First-principles data

Q: What does r²SCAN give for NbWAl (Imma) (remark: without LO-TO splitting)?
A: The ω$_{max}$(Γ) is 524 1/cm.

Task: estimate the r²SCAN result for In$_{2}$B$_{3}$AsBi$_{4}$ (R3m) (remark: without LO-TO splitting).
Answer: ω$_{max}$(Γ) 595 1/cm

Task: estimate the HISS result for Sc$_{2}$YGaN$_{4}$ (C2/m) (remark: without LO-TO splitting).
Answer: ω$_{max}$(Γ) 688 1/cm

Task: estimate the r²SCAN result for ordered Al$_{0.5}$In$_{0.5}$P$_{0.25}$As$_{0.25}$Sb$_{0.5}$ (Fmm2) (+1% uniaxial strain along [100]) (remark: without LO-TO splitting).
Answer: ω$_{max}$(Γ) 353 1/cm

Q: What does r²SCAN give for iron monoboride (Cmcm) (+2.25% shear strain between [100] and [001]) (remark: without LO-TO splitting)?
A: The ω$_{max}$(Γ) is 820 1/cm.

Q: What does HSE give for Ba2SrMn2O8 (R-3m) (-0.75% biaxial strain in the (0001) plane) (remark: without LO-TO splitting)?
A: The ω$_{max}$(Γ) is 895 1/cm.

Q: What does Stillinger-Weber (force field) give for ordered Cd$_{0.5}$Zn$_{0.5}$S$_{0.5}$Se$_{0.5}$ (P3m1) (-2.4% biaxial strain in the (0001) plane) (remark: without LO-TO splitting)?
A: The ω$_{max}$(Γ) is 435 1/cm.

Task: estimate the rVV10 result for GeSe2 (P63mc) (remark: doubtful: it relaxed to a cell whose proportions differ from the given one's by over 8%; without LO-TO splitting).
Answer: ω$_{max}$(Γ) 248 1/cm

Task: estimate the GGA-PBEsol result for Rb$_{4}$HClBr$_{2}$ (P2/m) (-1% uniaxial strain along [001]) (remark: without LO-TO splitting).
Answer: ω$_{max}$(Γ) 451 1/cm

Task: estimate the MACE-MPA-0 (machine-learned potential) result for Rb$_{2}$PbSe$_{2}$O$_{8}$ (R$\bar{3}$m) (remark: without LO-TO splitting).
Answer: ω$_{max}$(Γ) 833 1/cm

Task: estimate the PET-OMat-S (machine-learned potential) result for ordered NiAl$_{0.5}$Ga$_{0.5}$ (P4/mmm) (on the lattice of Pd2AlGa) (remark: without LO-TO splitting).
Answer: ω$_{max}$(Γ) 190 1/cm

Q: What does GGA-PBEsol give for ordered Cd$_{0.4}$Hg$_{0.4}$Zn$_{0.2}$Se (R3m) (+2.4% biaxial strain in the (10-10) plane) (remark: without LO-TO splitting)?
A: The ω$_{max}$(Γ) is 207 1/cm.

Q: What does GGA-PBEsol give for AuAg2In (I4/mmm) (remark: without LO-TO splitting)?
A: The ω$_{max}$(Γ) is 151 1/cm.

Experiment gives ZrO2 (monoclinic, P21/c) a highest zone-centre phonon of 753 cm⁻¹ (powder, Raman spectroscopy).
Task: estimate the GGA-PBEsol result for zirconium oxide (C2/m) (remark: without LO-TO splitting).
Answer: ω$_{max}$(Γ) 759 1/cm

Q: What does HSE give for ordered Ga$_{0.75}$Al$_{0.25}$P$_{0.25}$As$_{0.75}$ (R3m) (-1.2% biaxial strain in the (11-20) plane) (remark: without LO-TO splitting)?
A: The ω$_{max}$(Γ) is 396 1/cm.

Q: What does PET-OMAD-S (machine-learned potential) give for CdHOBr (P6$_{3}$mc) (remark: without LO-TO splitting)?
A: The ω$_{max}$(Γ) is 3545 1/cm.